Simulation summary

wurtzite CdS [P63mc] (+3% biaxial strain in the (0001) plane) was studied in DFT-PBEsol, where its volume equals 25.4 Å³ per atom. In the lab, unstrained CdS (P63mc) shows a volume of 25.12 Å³/atom (diffraction).
RbBr [No. 221] (applied [001]–[110] shear of +4.5%) was studied in DFT (LDA) (remark: without LO-TO splitting), where its top optical phonon equals 103 cm⁻¹. As measured, RbBr (Fm-3m) has a highest zone-centre phonon of 88 cm⁻¹ (film, far-infrared transmission).
Ti₄Al₃C₆ [No. 194] was studied in DFT-PBEsol, where its energy of formation equals -0.56 eV per atom.
Within DFT-PBE, WSi₃O₈ [No. 25] is found to have an energy of formation of -2.22 eV per atom.
Within TPSS, YGaAl₂N₄ [No. 111] (applied [110]–[001] shear of +5.4%) is found to have a hole mass (harmonic mean over directions) of 1.732 m_e.
Within MACE-MPA-0+D3(BJ) (machine-learned potential), LuGa2AlO6 [R3] is found to have a bulk modulus of 194 GPa.
Li₂TaVO₆ [No. 83] was studied in DFT-PBE, where its calculated smallest direct gap equals 1.035 eV.
Within DFT-PBE, Ba2SnTiO6 [P4/mmm] (+0.8% biaxial strain in the (001) plane) is found to have a lattice constant a of 5.849 Å, a lattice constant c of 4.103 Å, a density of 6.354 g/cm³, a mean distance to the nearest neighbour of 2.204 Å, a shortest distance from Sn to its first shell of neighbours of 2.052 Å and a longest distance from Sn to its first shell of neighbours of 2.126 Å.
cubic perovskite LaAlO₃ ((111) plane strained biaxially by +1.2%) was studied in HSE06@PBE, where its calculated smallest direct gap equals 5.232 eV. As measured, unstrained LaAlO3 (R-3c) has a band gap of 5.6 eV (single crystal, optical measurement).
Within DFT-r2SCAN, Ti2Ru3RhAl2 [P4/mmm] is found to have an energy of formation of -0.87 eV per atom.
Within PBE+D3(BJ), Ca₂H₂ClBr [No. 99] (under biaxial strain of -3% in the (001) plane, other dimensions fixed) is found to have a lowest optical phonon at the zone centre (negative if imaginary) of 116.7 cm⁻¹ and a mean electronic relative permittivity of 4.098.
Within DFT-PBEsol, RbAgCuBr4 [P42/mmc] is found to have a lattice constant a of 7.127 Å, a lattice constant c of 9.449 Å, a density of 3.990 g/cm³, a mean distance to the nearest neighbour of 2.596 Å, a shortest distance from Br to its first shell of neighbours of 2.420 Å and a longest distance from Br to its first shell of neighbours of 2.619 Å.
B₂CoNi [No. 123] was studied in MACE-MPA-0 (machine-learned potential) (remark: without LO-TO splitting), where its top optical phonon equals 490 cm⁻¹.
Hf4S7Se [R3m] was studied in rSCAN, where its calculated smallest direct gap equals 0.708 eV.
Ga₂B₃N₄As [No. 160] was studied in r²SCAN+rVV10, where its density of states within about 0.2 eV of the Fermi level equals 0.127 states/eV per atom.
Within DFT-PBE, Al₃V₃N₈ [No. 174] is found to have an energy of formation of -1.09 eV per atom.